DFT results

Within r²SCAN, VFe₂Al (Fm3̄m, #225) is found to have a Voigt–Reuss–Hill shear modulus of 162.9 GPa, an E_VRH of 398.5 GPa, an elastic constant C11 of 461.7 GPa, an elastic constant C12 of 128.5 GPa and an elastic constant C44 of 160.6 GPa. Within PBE+U, Li2Mn3NbO8 (C2/m) is found to have a largest on-site spin moment of 3.787 μ_B. CsCl-type PdIn (under 3 GPa) was studied in r²SCAN, where its N(E) within ~0.2 eV of EF equals 0.304 states/eV per atom and its average Fermi velocity equals 11.30 10⁵ m/s. PbSi₄C₅ (R3m, #160) ((0001) in-plane biaxial strain of -1.2%) was studied in PBE+D3 (remark: doubtful: the gap is so narrow that the bands may be crossed or inverted), where its calculated min. direct gap equals 1.476 eV. ordered ZnS₀.₈Se₀.₂ (R3m, #160) was studied in LDA, where its calculated min. direct gap equals 1.425 eV. hexagonal zinc sulfide (ε_[112̄0] = +1.6%, uniaxial) was studied in LDA, where its volume per atom equals 18.7 Å^3/atom. Experimentally, unstrained ZnS (P63mc) has a volume of 19.81 Å³/atom (diffraction). TaIrAl₂ (I4̄m2, #119) was studied in GGA-PBE (remark: doubtful: it includes the strain energy of another functional's geometry), where its E_f equals -0.44 eV per atom. Within r²SCAN, Mn₂Sb₂Te₅ (P3̄m1, #164) (strained +4.5% in shear between [11̄00] and [0001]) is found to have a calculated bandgap of 0.00 eV. BaCa₂Ti₃O₉ (Cmmm, #65) was studied in r²SCAN (remark: doubtful), where its hole eff. mass (directional harmonic avg.) equals 1.178 m_0. MgBNi3 (Pm-3m) was studied in vdW-DF2, where its volume per atom equals 12.3 Å^3/atom. Within HSE, GaBSb₂ (P6̄m2, #187) is found to have a calculated bandgap of 0.00 eV. Within PW91, ZrAl₅C₆ (C2/m, #12) is found to have a calculated bandgap of 0.00 eV.